First-principles data

We ran HISS on Heusler GdAg2In (+4.5% [110]/[001] shear strain) and found that its density of states within about 0.2 eV of the Fermi level is 0.264 states/eV per atom, its spin polarisation near the Fermi level is -13.00 % and its largest spin moment on one atom is 7.111 μB.

We ran PBEsol on tetragonal Ir8Ge (#139) and found that its density of states within about 0.2 eV of the Fermi level is 1.156 states/eV per atom.

We ran PET-OMAD-S (machine-learned potential) on monoclinic GaTeS (#14) (remark: without LO-TO splitting) and found that its highest zone-center phonon is 338 cm⁻¹.

When orthorhombic La4Au3Ge (#25) is calculated with PET-OMat-S (machine-learned potential), the volume is 28.0 Å³ per atom.

We ran PBEsol on tetragonal V2Au3 (#139) and found that its volume is 15.3 Å³ per atom.

We ran SOGGA on orthorhombic Nb5Ni (#65) (uniaxial strain ∥ [001]: +2%, transverse dimensions constant) and found that its density of states within about 0.2 eV of the Fermi level is 1.051 states/eV per atom.

When tetragonal ScTi2BiO6 (#107) is calculated with PBEsol, the density of states within about 0.2 eV of the Fermi level is 0.367 states/eV per atom, the spin polarisation near the Fermi level is -6.65 % and the largest spin moment on one atom is 0.674 μB.

When tetragonal Sn8GePb7 (#81) (ε_biax = -2.4% in the (110) plane) is calculated with r2SCAN, the strain normal to the (110) plane is 2.006 %.

We ran SevenNet-0 (machine-learned potential) on monoclinic BaIn2O4 (#11) (ε_biax = +1.6% in the (100) plane) and found that its volume is 16.7 Å³ per atom. In experiments on unstrained BaIn2O4 (P21/c), the volume is 14.68 Å³/atom (diffraction).

When CrNiF6 (R-3) (-3% biaxial strain in the (0001) plane, other dimensions held) is calculated with r2SCAN, the largest spin moment on one atom is 1.821 μB, the energy relative to the unstrained cell is 5.749 meV/atom and the mean in-plane stress, positive in tension is -3.021 GPa.

We ran Stillinger-Weber (force field) on monoclinic Cd2Hg4S3Se3 (#8) (ε_biax = -0.8% in the (100) plane) and found that its volume is 26.3 Å³ per atom.

We ran HSE06+D3(BJ) on trigonal VSn3S7Se (#156) (ε_biax = -1% in the (0001) plane) and found that its largest spin moment on one atom is 1.158 μB.

We ran rVV10 on In2Te5(II) (C2/c) and found that its calculated smallest direct gap is 0.731 eV.

We ran PBEsol on monoclinic LaY3Ge2Mo2O16 (#5) (ε_biax = -1.5% in the (010) plane) (remark: doubtful) and found that its electron effective mass is 1.99 electron masses.

We ran HSE06 on monoclinic Ba3Sr3Ir3Al2Ga (#8) (under uniaxial strain of +0.8% in the [010] direction) and found that its density of states within about 0.4 eV of the Fermi level is 0.659 states/eV per atom, its energy relative to the unstrained cell is 0.294 meV/atom and its uniaxial stress, positive in tension is 0.346 GPa.

We ran PBEsol on cubic Cs2ThI6 (#225) (remark: without LO-TO splitting) and found that its highest zone-center phonon is 151 cm⁻¹.